Simulation summary

Within HSE06, InRbTe2 (I4/mcm, no. 140) is found to have a computed energy gap of 1.8 eV.

SnRb2Te4 (P21/c, no. 14) was studied in DD-RSH-CAM with spin-orbit coupling, where its computed energy gap equals 2.0 eV.

HfPbF6 (Cmme, no. 67) was studied in HSE06, where its computed energy gap equals 6.6 eV.

Within r²SCAN, Ir7OsY2Ca2 (R3m, no. 160) is found to have a computed energy gap of 0.0 eV.

Within HSE06, CaC2 (I4/mmm) is found to have a computed energy gap of 2.6 eV.

BiSbSeS3 (C2/m) was studied in HSE06, where its computed energy gap equals 1.4 eV.

Within r²SCAN+rVV10, ZnYAsO (R-3m, no. 166) is found to have a computed energy gap of 1.1 eV. When ZnYAsO (P4/nmm) is measured, the band gap is 1.9 eV (optical).

BeLiP (F-43m, no. 216) was studied in r²SCAN+rVV10, where its computed energy gap equals 1.4 eV.

KVWO6 (P212121) was studied in DD-r²SCANH with spin-orbit coupling, where its computed energy gap equals 4.4 eV.

InSb3O6 (I-42m, no. 121) was studied in HSE06, where its computed energy gap equals 3.1 eV.

InHgO2 (R-3m, no. 166) was studied in r²SCAN, where its computed energy gap equals 0.0 eV.

Within r²SCAN, Al9Fe3Sr2 (Cmcm, no. 63) is found to have a computed energy gap of 0.0 eV.

La2SrC6 (P21/c, no. 14) was studied in HSE06, where its computed energy gap equals 1.7 eV.

Ge5Si3S16 (P1, no. 1) was studied in DD-RSH-CAM with spin-orbit coupling, where its computed energy gap equals 3.4 eV.

Within HSE06, Zn2CdTeIBr3 (Imm2, no. 44) is found to have a computed energy gap of 2.5 eV.

SnPdTh (F-43m, no. 216) was studied in r²SCAN, where its computed energy gap equals 0.4 eV.